B2 CoFe
functional: DFT (PBE)
bulk modulus: 192 GPa
lab value: bulk modulus = 188 GPa (300 K)

Mg6S3Se2Te (Cm)
functional: PET-OMAD-S (machine-learned potential)
bulk modulus: 48 GPa

GaInAg2O4 (P2/m)
functional: r²SCAN+D4
bulk modulus: 144 GPa

zinc-blende CdSe
functional: DFT (r2SCAN)
bulk modulus: 52 GPa
lab value: CdSe (P63mc): bulk modulus = 54 GPa (polycrystal, 298 K)

Ge2SSe (R-3m)
functional: DFT (PBEsol)
bulk modulus: 68 GPa

Sn2CdSSe2 (P3m1)
functional: r²SCAN+rVV10
bulk modulus: 60 GPa

SrSi2 (R-3m)
functional: MACE-MPA-0 (machine-learned potential)
bulk modulus: 64 GPa
lab value: SrSi2 (SrSi2 type, P4332): bulk modulus = 50.3 GPa

Ir4CuCoO8 (F-43m)
functional: MACE-MPA-0 (machine-learned potential)
bulk modulus: 146 GPa

SnGe (P63/mmc)
functional: SevenNet-0 (machine-learned potential)
bulk modulus: 43 GPa

Co6Ir (P-3m1)
functional: PET-OMat-S (machine-learned potential)
bulk modulus: 182 GPa

Fe2PtPd (Cmmm)
functional: SevenNet-0 (machine-learned potential)
bulk modulus: 129 GPa

AlCo2Ta (P4/mmm)
functional: DFT (r2SCAN)
bulk modulus: 202 GPa

RuO2 (Pa-3)
functional: SevenNet-0 (machine-learned potential)
bulk modulus: 272 GPa
lab value: bulk modulus = 399 GPa (cubic Pa-3)

Pd2Pt4GeSi2 (Immm)
functional: PET-OMat-S (machine-learned potential)
bulk modulus: 172 GPa

B1 InAs
functional: r²SCAN+SOC
bulk modulus: 72 GPa
lab value: bulk modulus = 40.6 GPa (rock-salt, high-pressure phase, extrapolated to zero pressure, EDXD)

GaBNP (P3m1)
functional: DFT (PBEsol)
bulk modulus: 167 GPa